First-principles data

rhombohedral ScAlCl$_6$ [R3], neutral antisite Cl on the Al sublattice, 32-atom cell
functional: rev-vdW-DF2
total spin magnetic moment of the cell: 1.998 μB
maximum local spin moment: 0.492 μB

L21 Pd2SnTm
functional: DFT (PBEsol)
lattice parameter along the a axis: 6.668 Å
ρ$_{calc}$: 11.21 g/cm^3
average nearest-neighbor distance: 2.887 Å
minimum nearest-neighbour distance: 2.887 Å
expt.: a = 6.74 Å (diffraction)

omega-WB$_2$, Ga substituting for W, 1 in 16
functional: r2SCAN+rVV10
substitution energy: 3.11 eV

tetragonal RuPt$_4$Pd$_3$ [I4/mmm]
functional: MACE-MPA-0 (machine-learned potential)
G$_{Hill}$: 77.35 GPa
VRH-averaged elastic modulus E: 207.8 GPa
elastic stiffness coefficient c$_{11}$: 288.1 GPa
elastic stiffness coefficient c$_{12}$: 189.7 GPa
elastic stiffness coefficient c$_{13}$: 187.1 GPa
elastic stiffness coefficient c$_{33}$: 282.4 GPa

1T-NbSe$_2$, vanadium substituting for Nb, 1 in 9
functional: BEEF-vdW
remark: doubtful
total spin magnetic moment of the cell: 2.354 μB

rhombohedral ScAgTe$_2$ [R3m]
functional: hybrid DFT (HSE06)
calculated widest band gap in the vicinity of the Fermi level: 1.010 eV
calculated gap between the highest occupied and lowest unoccupied levels: 1.010 eV

monoclinic La$_2$YGa$_3$N$_6$ [C2]
functional: LAK
remark: doubtful: it includes the strain energy of another functional's geometry
enthalpy of formation: -1.10 eV/atom

RbBa2TaO5 [Immm]
functional: MACE-MPA-0 (machine-learned potential)
bulk elastic modulus: 71 GPa

Cu2CdGeSe3Te [Cm], S substituting for Te, 1 in 4
functional: DFT (r2SCAN)
lattice parameter along the a axis: 8.263 Å
unit-cell edge length b: 8.242 Å
cell parameter along the c axis: 6.936 Å
average of the 4 shortest interatomic distances from the doping site: 2.369 Å
change in average atomic volume: -2.325 %

ScTi15In4C8P4 [P3m1]
functional: vdW-DF2
density of states within about 0.4 eV of the Fermi energy: 0.526 states/eV per atom

orthorhombic ordered InP$_{0.875}$As$_{0.125}$ [Amm2]
functional: DFT (r2SCAN)
lattice parameter along the a axis: 4.195 Å
unit-cell edge length b: 8.391 Å
cell parameter along the c axis: 23.69 Å

monoclinic Rb$_2$PdHg$_2$Cl$_8$ [C2/m], neutral vacancy on the Hg sublattice, 26-atom cell, from the pure elements
functional: r2SCAN+D3(BJ)
formation enthalpy: 1.82 eV

beta-HgS [F$\bar{4}$3m], Au substituting for Hg, 1 in 27
functional: PET-OMat-S (machine-learned potential)
substitution energy: 0.89 eV

monoclinic Co$_3$Cu$_2$ [Cm], neutral vacancy on the Co sublattice (site 5 of 6), 30-atom cell
functional: r2SCAN+rVV10
density of states within about 0.4 eV of the Fermi energy: 0.740 states/eV per atom
spin polarization near E$_F$: -62.67 %
total spin magnetic moment of the cell: 31.83 μB
maximum local spin moment: 1.980 μB

Ba6Ga2O [P21/c], Cs substituting for Ba (site 1 of 3), 1 in 24
functional: HSEsol
density of states within about 0.4 eV of the Fermi energy: 0.769 states/eV per atom

Zr2Zn3 [P4/mbm], neutral Zn vacancy (9-fold site), 30-atom cell
functional: r2SCAN+SOC
density of states within about 0.4 eV of the Fermi energy: 0.526 states/eV per atom